DFT results

Compound & Symmetry & System & Functional & Remark & Result & measured \\
\hline
chromium thiophosphate & C2/m & -0.75% biaxial strain in the (001) plane & DFT (LDA) & doubtful & reciprocal of the direction-averaged inverse hole effective mass 1.001 m0 & - \\
wurtzite gallium arsenide & P6₃mc & - & DFT-r2SCAN & - & stiffness matrix element C33 165.4 GPa; stiffness matrix element C44 38.03 GPa & - \\
zircon-type scandium phosphate & I4₁/amd & - & PBE0+D3(BJ)-ATM & - & calculated direct band gap 7.648 eV & - \\
YSc2In2N5 & R-3m & - & DFT-PBE & doubtful: it includes the strain energy of another functional's geometry & E_form -0.9 eV per atom & - \\
CuAgEu₂As₂ & P-6m2 & - & SCAN & - & magnetic moment per atom 2.3 Bohr magnetons per atom & - \\
In & I4/mmm & - & DFT-PBE & - & volume per atom 27 A^3/atom & volume 26.14 Å³/atom (diffraction) \\
MoNbTa₂C₄ & R3m & - & PET-OMat-S (machine-learned potential) & - & lowest q = 0 optical phonon frequency ν_opt (minus sign if imaginary) -59.72 cm^-1 & - \\
VReS4 & - & sheet, on the lattice of MoReS4 & DFT-PBEsol & - & conduction band minimum below the vacuum level 4.5 eV & - \\
W2TeO9 & Cmmm & -2.4% uniaxial strain along [100] & PET-OMat-S (machine-learned potential) & - & volume per atom 15 A^3/atom & - \\
ZnHgOSe & P3m1 & - & DFT-PBE & - & electronic DOS in a window of about ±0.2 eV centered on the Fermi energy 0.314 states/eV per atom; mean Fermi speed 2.644 10⁵ m/s & - \\
Sn₂VS₆ & - & isolated sheet & DFT-PBE & - & magnetic moment per atom 0.1 Bohr magnetons per atom & - \\
Al2AsSb & R3m & - & DFT (LDA) & - & volume per atom 26 A^3/atom & - \\
cubic chromium nitride & - & - & LDA (VWN) & not the ground state & electronic DOS in a window of about ±0.2 eV centered on the Fermi energy 0.950 states/eV per atom; mean Fermi speed 3.066 10⁵ m/s; spin polarization near the Fermi level 29.90 %; largest on-site spin moment 1.405 μ_B & ordered moment 2.4 μB (for Cr, in the orthorhombic phase below the Néel point, by neutron diffraction) \\
Ca₃PVO₇ & I4mm & - & DFT-PBE & - & magnetic moment per atom 0.1 Bohr magnetons per atom & - \\
SnTiZr₂S₈ & C2/c & - & r²SCAN+rVV10 & - & calculated bandgap 0.3 eV & - \\
YScAl2N4 & P2/m & -1.5% biaxial strain in the (001) plane, other dimensions held & SevenNet-0 (machine-learned potential) & - & lowest q = 0 optical phonon frequency ν_opt (minus sign if imaginary) 119.0 cm^-1 & - \\